Crystal & Symmetry & Case & Method & Remark & Result & measured \\
\hline
LiW$_3$S$_6$ & P-3m1, no. 164 & - & LAK & - & calculated band-gap energy 0.00 eV & - \\
L10 PtCo & - & - & PBE & not the ground state & magnetic moment 0.00 μ_B/atom & net moment = 1.2 μB/atom \\
SnSi$_5$ & P2$_1$/m, no. 11 & biaxially strained by +2% in the (001) plane & r2SCAN & - & hole conductivity effective mass (directional harmonic mean) 0.229 mₑ; elastic strain energy 10.32 meV per atom; average in-plane normal stress (+ tensile, − compressive) 3.614 GPa & - \\
Cs$_2$HfCl$_6$ & Fm-3m, no. 225 & at the lattice parameters of Cs$_2$GeCl$_6$ & PBE & - & average distance from each atom to its closest neighbor 2.747 angstrom; avg. NN distance at the Hf site (6 neighbors) 2.461 angstrom & - \\
Zn$_2$Ga$_3$AlO$_8$ & R-3m, no. 166 & - & PBEsol & - & hole conductivity effective mass (directional harmonic mean) 1.891 mₑ & - \\
Ga2TeSe & P-3m1 & - & PBEsol+D3(BJ) & doubtful: it includes the strain energy of another functional's geometry & ΔH$_f$ -0.34 eV per atom & - \\
GaAlAsSb & P3m1, no. 156 & +1.6% biaxial strain parallel to (0001), zero out-of-plane strain & LDA & - & elastic strain energy 6.249 meV per atom; average in-plane normal stress (+ tensile, − compressive) 2.412 GPa & - \\
Cd$_2$Zn$_2$S$_3$Se & P3m1, no. 156 & - & HSE06@PBE & - & calculated smallest direct gap 1.719 eV & - \\
Ru$_2$AsS & Pmm2, no. 25 & at p = 15 GPa & LDA & - & atomic volume 13.6 Å³/atom & - \\
ZrN & Fm-3m & on the lattice of InN & PBE & - & elastic stiffness c44 111.9 GPa; polycrystalline Poisson's ratio ν (Hill average) 0.223; longitudinal sound speed in the polycrystalline material 7.223 km s⁻¹; isotropic aggregate V$_S$ 4.312 km s⁻¹; elastic-constant Debye temperature T$_D$ 604.7 K & unstrained ZrN (Fm-3m): Poisson's ratio = 0.25, Debye temperature = 515 K (calorimetric, heat capacity); unstrained ZrN (rock salt, Fm-3m): C44 = 138 GPa \\
Na$_5$CoSO$_2$ & P4/mmm, no. 123 & biaxially strained by -0.5% in the (001) plane & MACE-MPA-0 (machine-learned potential) & - & elastic strain energy 0.213 meV per atom; average in-plane normal stress (+ tensile, − compressive) -0.352 GPa & - \\
Al$_3$Ta$_3$N$_8$ & P-6, no. 174 & - & PBEsol & doubtful: it includes the strain energy of another functional's geometry & ΔH$_f$ -1.10 eV per atom & - \\
cubic BaZrO$_3$ & - & - & PBEsol & - & average distance from each atom to its closest neighbor 2.264 angstrom; a-axis length 4.182 angstrom; avg. NN distance at the Zr site (6 neighbors) 2.091 angstrom & a = 4.192 Å (cubic perovskite, powder, 300 K, X-ray diffraction) \\
Pb3C2Ge & Imm2 & - & PBEsol & - & ΔH$_f$ 1.13 eV per atom & - \\
EuTe & Fm-3m, no. 225 & - & PET-OMat-S (machine-learned potential) & - & atomic volume 35.2 Å³/atom & volume = 35.68 Å³/atom (diffraction) \\
BiGaN2 & R-3m & - & optB88-vdW & - & bulk modulus 138 GPa & - \\
trigonal GeSb$_4$Te$_7$ & - & biaxially strained by -1.2% in the (0001) plane & r²SCAN+rVV10 & - & calculated smallest direct gap 0.352 eV & - \\
Sr2CoWS6 & Fm-3m & at 2 GPa & PBE & - & magnetic moment 0.12 μ_B/atom & - \\
WNb$_3$ & P4/mmm, no. 123 & biaxially strained by +0.8% in the (100) plane & PBE & - & density of electronic states g(E) within roughly 0.2 eV on either side of the Fermi level 1.079 states/eV per atom & - \\
Sb$_2$S$_3$ & R-3m, no. 166 & - & LDA & - & G$_H$ 34.41 GPa; Young's modulus E in the Hill approximation 86.03 GPa; elastic stiffness c11 117.9 GPa; elastic stiffness c12 34.72 GPa; elastic stiffness c13 37.84 GPa; elastic stiffness c33 72.05 GPa & - \\
BiI$_3$ & - & two-dimensional (2D) nanosheet & PBEsol & - & IP 6.49 eV & - \\
NaCuH$_2$S$_2$ & Pccm, no. 49 & - & r2SCAN & - & a-axis length 4.683 angstrom; lattice constant b 6.547 angstrom; cell length c 6.379 angstrom; ρ$_{calc}$ 2.593 g cm⁻³; average distance from each atom to its closest neighbor 1.760 angstrom; min. S–1NN distance 1.353 angstrom & - \\
ordered Ta$_{0.25}$Nb$_{0.75}$O$_2$ & Pmmm, no. 47 & biaxially strained by +0.5% in the (001) plane & PBEsol & - & density of electronic states g(E) within roughly 0.4 eV on either side of the Fermi level 0.472 states/eV per atom; elastic strain energy 0.914 meV per atom; average in-plane normal stress (+ tensile, − compressive) 2.920 GPa & - \\
In$_3$Sn & C2/m, no. 12 & - & PET-OMAD-S (machine-learned potential) & doubtful & lowest Γ-point phonon frequency excluding acoustic modes (imaginary reported as negative) 26.71 cm-1 & - \\